Computed values

monoclinic GaIn2P3 (No. 8), P1 ordered phase | r2SCAN (remark: doubtful: it includes the strain energy of another functional's geometry) | formation enthalpy: -0.4 eV atom⁻¹
rhombohedral ordered PbTe0.5S0.5 (No. 166), (0001)-plane biaxial strain: +1.5% | PBE | volume per atom: 31 Å³ per atom
orthorhombic AlBGaN3 (No. 20) | WC (remark: doubtful: it includes the strain energy of another functional's geometry) | formation enthalpy: -0.9 eV atom⁻¹
AsSbSeTe2, freestanding sheet | PBE | formation enthalpy: -0.1 eV atom⁻¹
tetragonal ordered W0.875Mo0.125 (No. 115) | PBEsol+SOC | computed band gap Eg: 0.0 eV
rhombohedral ordered Si0.5Ge0.5 (No. 160) | GFN1-xTB (tight binding) (remark: without LO-TO splitting) | highest-frequency Γ mode without LO–TO splitting: 410 cm-1 [measured: Si0.5Ge0.5 (diamond-type random alloy, Fd-3m): highest zone-centre phonon = 490 cm⁻¹ (film, 300 K, Raman scattering)]
tetragonal Co9NbTaTi (No. 99), (001)-plane biaxial strain: +2% | PBEsol | density of electronic states g(E) within roughly 0.4 eV on either side of the Fermi level: 1.220 states/eV per atom
AgCr2ReO8 (I-4) | PBE+U | magnetic moment: 0.3 Bohr magnetons per atom
trigonal Cd2Se3Zn (No. 156) | PBE | volume per atom: 28 Å³ per atom
γ′-trinickel aluminide | MACE-MPA-0 (machine-learned potential) | K0: 160 GPa [measured: bulk modulus = 174 GPa]
orthorhombic AlIn3NSb3 (No. 25) | PET-OMat-S (machine-learned potential) | volume per atom: 29 Å³ per atom
rhombohedral Ni2Sb2SrTi (No. 160) | PET-OMat-S (machine-learned potential) | single-crystal elastic constant C44: 38.64 GPa | Poisson's ratio νH in the Hill approximation: 0.256 | longitudinal sound speed in the polycrystalline material: 4.462 km/s | aggregate shear-wave velocity VS: 2.556 km/s | Debye characteristic temperature from elastic data: 303.6 K
InGa3TeSe3 (P3m1) | r2SCAN+D4 | hole effective mass (harmonic mean over directions): 0.212 m_0
rock-salt sodium iodide | TPSS | electron effective mass m*: 0.28 m_0
orthorhombic Nb5Ru7TaTi (No. 38) | PBE | a: 3.079 Å | length of lattice vector b: 4.457 Å | lattice constant c: 32.33 Å | density: 10.49 g/cc | average nearest-neighbour interatomic distance: 2.661 Å
cubic CdIn4O8Zn (No. 216), (110)-plane biaxial strain: -1% | PBEsol | E(ε) − E(0): 2.128 meV per atom | mean biaxial stress (tension positive): -2.232 GPa